Simulation summary

When InGaAl6N8 (Pm) is calculated with PET-MAD-S 1.6 (machine-learned potential), the mean atomic volume is 11.1 Å³ per atom.
We ran mBJ on In₃PAs₂ (No. 36) and found that its electron band mass is 0.07 mₑ.
When Ga₂Zn₃Ag₃ (No. 25) is calculated with PBE, the formation energy from the elements is -0.01 eV per atom.
When SnZn (No. 119) is calculated with PBE (remark: without LO-TO splitting), the maximum zone-center phonon frequency (no LO-TO splitting) is 136 1/cm.
We ran revTPSS on NbTiSr₂O₆ (No. 123) (under biaxial strain of -1.5% in the (001) plane) and found that its average DOS within approximately ±0.2 eV of the Fermi level is 0.205 states/eV per atom.
In the lab, Mo (Im-3m) shows a shear modulus of 123 GPa (treated as isotropic solid), a Young's modulus of 320 GPa (bcc), a C11 of 450 GPa (bcc) and a C12 of 163 GPa (body-centered cubic, quoted earlier experiment). When bcc Mo is calculated with r2SCAN, the average DOS within approximately ±0.2 eV of the Fermi level is 0.562 states/eV per atom, the mean Fermi velocity ⟨vF⟩ is 8.280 10⁵ m/s, the VRH shear modulus G is 123.2 GPa, the Hill-averaged Young's modulus is 321.1 GPa, the C11 is 487.8 GPa and the C12 is 164.4 GPa.
When SnMo₂TiSe₈ (No. 12) (uniaxial [001] strain of -3%) is calculated with PET-MAD-S 1.6 (machine-learned potential), the mean atomic volume is 23.2 Å³ per atom.
We ran rSCAN on NbPBr (P-6m2) (-1.5% biaxial strain in the (0001) plane) and found that its average DOS within approximately ±0.4 eV of the Fermi level is 0.604 states/eV per atom.
When ZrCo₂K₂O₆ (No. 12) is calculated with r2SCAN, the maximum local spin moment is 2.850 μ_B.
When WVN₂ (No. 25) is calculated with PET-OMat-S (machine-learned potential), the mean atomic volume is 9.5 Å³ per atom.
Experiment gives PdS (P42/m) a volume of 17.07 Å³/atom (diffraction). When PdS (No. 186) is calculated with PBE, the mean atomic volume is 19.5 Å³ per atom.
When SiO₂ (No. 182) ((0001) plane strained biaxially by +2.4%, remaining dimensions unchanged) is calculated with PBE (remark: doubtful), the hole effective mass mh* harmonically averaged over directions is 1.727 mₑ.
When Eu2HgCd (Fm-3m) (on the lattice of Eu2HgIn) is calculated with PBEsol, the magnetic moment per atom is 3.53 Bohr magnetons per atom.
When Ti₃GeO₄ (No. 44) is calculated with LDA, the calculated Eg is 0.00 eV.
When PbGeSi₁₄ (No. 115) is calculated with r2SCAN (remark: doubtful: the gap is so narrow that the bands may be inverted), the hole effective mass mh* harmonically averaged over directions is 0.201 mₑ.
We ran PBE on TiGaInAs₃ (No. 156) and found that its calculated Eg is 0.00 eV.
When wurtzite AlN (No. 186) ((0001) plane strained biaxially by -2.4%, remaining dimensions unchanged) is calculated with SevenNet-l3i5 (machine-learned potential), the elastic strain energy is 20.42 meV per atom and the average in-plane stress (tensile positive) is -13.51 GPa.
When ReCrO₆ (No. 99) is calculated with PBEsol (remark: doubtful), the formation energy from the elements is -1.58 eV per atom.
We ran Stillinger-Weber (force field) on ordered Hg₀.₅Zn₀.₅S (No. 8) (remark: without LO-TO splitting) and found that its maximum zone-center phonon frequency (no LO-TO splitting) is 449 1/cm.
When an ultrathin sheet of WS₂ (+0.5% in-plane uniaxial strain perpendicular to the shortest lattice vector) is calculated with r2SCAN, the VBM depth below vacuum is 5.90 eV.
When GeTaCSn (No. 156) is calculated with PBEsol, the average DOS within approximately ±0.2 eV of the Fermi level is 0.647 states/eV per atom.
Experimentally, unstrained SnAu (B8_1, P63/mmc) has a band gap of 0 eV (a metal, no gap). We ran LDA on SnAu (No. 194) (same cell size and shape as PtSn) and found that its calculated Eg is 0.00 eV.
We ran PBE on InTl₅Y₂ (No. 139) and found that its VRH shear modulus G is 15.70 GPa, its Hill-averaged Young's modulus is 42.45 GPa, its C11 is 72.50 GPa, its C12 is 33.54 GPa, its C13 is 38.88 GPa and its C33 is 63.96 GPa.
We ran optB88-vdW on CuAgBr₂ (No. 156) (under biaxial strain of +0.5% in the (0001) plane) and found that its calculated Eg is 0.67 eV.
We ran PET-OMat-S (machine-learned potential) on MoNa₂Cl₃Br₃ (No. 160) (remark: without LO-TO splitting) and found that its maximum zone-center phonon frequency (no LO-TO splitting) is 308 1/cm.
When TaBiO₄ (No. 65) is calculated with TPSS (remark: doubtful: it includes the strain energy of another functional's geometry), the formation energy from the elements is -2.10 eV per atom.
When Ga₂PbH₂ (No. 164) is calculated with PET-OMat-S (machine-learned potential), the bulk modulus K is 40 GPa.
When unstrained CdTe (zincblende, F-43m) is measured, the static permittivity is 10.2 (300 K). We ran PBEsol on cubic CdTe (same cell size and shape as HgTe) (remark: doubtful) and found that its static dielectric constant ε0 is 12.7.
We ran r2SCAN on Fe₂Hf (No. 227) (antiferromagnetic order between adjacent (001) planes) (remark: doubtful: it includes the strain energy of another functional's geometry) and found that its total energy with respect to the ferromagnetically initialised solution is 380.3 meV per Fe atom.
In the lab, InN (P63mc) shows a band gap of 0.7 eV (300 K, direct). We ran PBEsol on B1 InN (remark: doubtful: the gap is so narrow that the bands may be crossed or inverted) and found that its calculated Eg is 0.03 eV.
When SnTi₂Pb₃O₉ (No. 8) (under biaxial strain of -0.75% in the (001) plane) is calculated with MACE-MPA-0 (machine-learned potential), the elastic strain energy is 0.872 meV per atom and the average in-plane stress (tensile positive) is -1.283 GPa.
When SnO₂ (No. 137) is calculated with PET-OMAD-S (machine-learned potential), the lowest zone-center optical phonon frequency (negative if imaginary) is 12.79 1/cm.